Task: estimate the vdW-DF-cx result for HfIrGe in P-6m2.
Answer: enthalpy of formation -0.81 eV atom⁻¹

Task: estimate the vdW-DF-cx result for Li2S3ScSeY in Pm.
Answer: enthalpy of formation -2.00 eV atom⁻¹

Q: What does r2SCAN meta-GGA give for Mo4TaW in Cmmm (-3% (010) biaxial strain, out-of-plane dimension fixed)?
A: The nearest-neighbor distance averaged over all atoms is 2.682 Å, the shortest Mo–X distance (X in the first shell) is 2.670 Å and the longest Mo–neighbour distance in the first coordination sphere is 2.709 Å.

Task: estimate the HSE06 hybrid DFT result for Sr2GeO4 in I4/mmm.
Answer: computed electronic band gap 4.59 eV

Task: estimate the HSE06 hybrid DFT result for GeLaZn in P6/mmm.
Answer: near-Fermi-level density of states (DOS, window half-width ≈ 0.2 eV) 0.468 states/eV per atom

Q: What does rigid-ion Morse (force field) give for O8Si3Sn in C2/m?
A: The cell volume per atom is 9.2 Å³ per atom.

Q: What does r2SCAN meta-GGA give for GeNiPtSi in Pmm2 (at p = 7.5 GPa)?
A: The longest Pt–neighbour distance in the first coordination sphere is 2.814 Å and the volume strain ε_V is -4.320 %.

Q: What does HSE06 hybrid DFT give for Hf2CS MAX phase in P63/mmc?
A: The computed electronic band gap is 0.00 eV.

In the lab, NiB (Cmcm) shows a formation enthalpy of -46 kJ/mol (quoted from thermochemical reference data).
Task: estimate the RPA@r2SCAN result for CrB-type nickel monoboride.
Answer: enthalpy of formation -0.16 eV atom⁻¹

Q: What does rev-vdW-DF2 give for KNaO6Zr2 in Cm?
A: The computed electronic band gap is 3.36 eV.

Task: estimate the GAM result for Ge7Si3 in R3m.
Answer: cell volume per atom 23.2 Å³ per atom

Q: What does r2SCAN meta-GGA give for AlCo2Si2 in P-3m1?
A: The unit cell dimension a is 3.893 Å, the lattice parameter c is 4.583 Å, the density is 5.548 g/cm³, the nearest-neighbor distance averaged over all atoms is 2.270 Å, the shortest Al–X distance (X in the first shell) is 2.367 Å and the longest Al–neighbour distance in the first coordination sphere is 2.367 Å.

Q: What does HSE06 hybrid DFT give for AgGaTi in Amm2 (with the lattice vectors of ScAgGa)?
A: The computed electronic band gap is 0.00 eV.

Task: estimate the rVV10 result for Ca2CoNiP4Pd2 in C222.
Answer: near-Fermi-level density of states (DOS, window half-width ≈ 0.2 eV) 0.502 states/eV per atom, spin polarization near E_F -14.98 % and largest atomic spin magnetic moment 0.866 Bohr magnetons

As measured, unstrained PbO2 (P42/mnm) has a highest zone-centre phonon of 653 cm⁻¹ (Raman).
Task: estimate the DFT (PBEsol) result for β-plumbic oxide (uniaxial strain ε = +0.75% along [100]) (remark: without LO-TO splitting).
Answer: maximum zone-center phonon frequency (no LO-TO splitting) 613 1/cm

Task: estimate the r2SCAN meta-GGA result for CRb in P-62m.
Answer: unit cell dimension a 8.124 Å, lattice parameter c 5.756 Å, density 2.952 g/cm³ and nearest-neighbor distance averaged over all atoms 2.234 Å